Computed values

At the hybrid DFT (HSE06) level, LiPd2Au9 (P-3m1, no. 164) shows an atomic volume of 16.8 Å³/atom.
According to hybrid DFT (HSE06), SrPdP (I41md, no. 109) (-1.5% uniaxial strain along [100]) has an atomic volume of 21.5 Å³/atom.
According to DFT (PBEsol), Y6Si3Te2S (C2/m, no. 12) has an atomic volume of 24.7 Å³/atom.
According to DFT (PBEsol), Ba4ZnIn (P4/mmm, no. 123) has an atomic volume of 42.5 Å³/atom.
At the AM05 level, SrMgAu2 (P4/mmm, no. 123) shows an atomic volume of 22.3 Å³/atom.
At the hybrid DFT (HSE06) level, GeIrF6 (R-3, no. 148) (remark: doubtful: it relaxed to a cell whose proportions differ from the given one's by over 8%) shows an atomic volume of 14.3 Å³/atom.
At the rev-vdW-DF2 level, TaS2 (R-3m) shows an atomic volume of 19.4 Å³/atom. When TaS2 (Fmm2) is measured, the volume is 35.06 Å³/atom (diffraction).
At the hybrid DFT (HSE06) level, Ca2PtZn (Amm2, no. 38) shows an atomic volume of 25.1 Å³/atom.
At the MACE-MPA-0 (machine-learned potential) level, Ti3RuCN (Imm2, no. 44) shows an atomic volume of 12.2 Å³/atom.
According to BLYP, Sr2Ca2SbBiO (I4mm, no. 107) has an atomic volume of 29.8 Å³/atom.
At the BLYP level, LaPbSbO6 (P312, no. 149) (at 10 GPa) shows an atomic volume of 14.6 Å³/atom.
According to DFT (PBEsol), In4PAsSb2 (I-42m, no. 121) has an atomic volume of 30.5 Å³/atom.
According to DFT (PBEsol), Li2GeSeTe (P21/m) has an atomic volume of 22.4 Å³/atom.
According to DFT (r2SCAN), chalcopyrite-type CuPN2 (-1.6% biaxial strain in the (110) plane) has an atomic volume of 9.4 Å³/atom.
According to DFT (PBEsol), Zr3V3N4 (R32) has an atomic volume of 11.7 Å³/atom.
According to DFT (PBEsol), Zn4S2SeTe (C2/m, no. 12) has an atomic volume of 18.2 Å³/atom.
At the vdW-DF-cx level, lanthanum tantalate (I41/amd, no. 141) shows an atomic volume of 16.5 Å³/atom. Experimentally, LaTaO4 (Cmc21) has a volume of 13.61 Å³/atom (diffraction).
At the r²SCAN+SOC level, W2Ru2CN (Pm, no. 6) shows an atomic volume of 11.6 Å³/atom.
According to DFT (PBEsol), InAlN2 (P3m1) (-1.6% uniaxial strain along [1-100]) has an atomic volume of 12.8 Å³/atom.
At the hybrid DFT (HSE06) level, MgCu2S2 (R-3m, no. 166) shows an atomic volume of 16.0 Å³/atom.
According to r²SCAN+rVV10+SOC, CuNbO3 (C2/m) (-1% biaxial strain in the (001) plane) has an atomic volume of 13.1 Å³/atom. In the lab, unstrained CuNbO3 (C2/m) shows a volume of 13.54 Å³/atom (diffraction).
At the rVV10 level, Na2Ga2STe3 (P3m1) shows an atomic volume of 32.1 Å³/atom.
At the PET-MAD-S 1.6+D3(BJ) (machine-learned potential) level, Cd3Zn3SeTe5 (P3m1, no. 156) (+1% uniaxial strain along [0001]) shows an atomic volume of 30.3 Å³/atom.
According to SevenNet-0 (machine-learned potential), Mn2FeSn3 (Cmmm, no. 65) has an atomic volume of 18.8 Å³/atom.
According to SevenNet-0+D3(BJ) (machine-learned potential), Hg7Se6Te (R3m, no. 160) (at 0.5 GPa) has an atomic volume of 30.0 Å³/atom.
At the hybrid DFT (HSE06) level, hexagonal perovskite Ba5Ta4O15 (+1.6% uniaxial strain along [1-100]) shows an atomic volume of 14.5 Å³/atom. As measured, unstrained Ba5Ta4O15 (P-3m1) has a volume of 14.29 Å³/atom (298 K, diffraction).
At the DFT (r2SCAN) level, Mg4S2SeTe (I-42m, no. 121) shows an atomic volume of 26.0 Å³/atom.
At the DFT (PBEsol) level, Rb2PoI6 (I4/m, no. 87) shows an atomic volume of 43.0 Å³/atom.
According to DFT (r2SCAN), GdIr (P63/mmc, no. 194) has an atomic volume of 23.2 Å³/atom.
At the rSCAN level, zirconium monosulfide (P4/nmm, no. 129) shows an atomic volume of 17.9 Å³/atom. Experiment gives ZrS (P4/nmm) a volume of 19.88 Å³/atom (diffraction).
At the rVV10 level, TaN2F4 (P-1) (-3% uniaxial strain along [001]) shows an atomic volume of 16.5 Å³/atom.
According to DFT (PBEsol), SrMgSb (I4/mmm, no. 139) (at 8 GPa) has an atomic volume of 25.0 Å³/atom.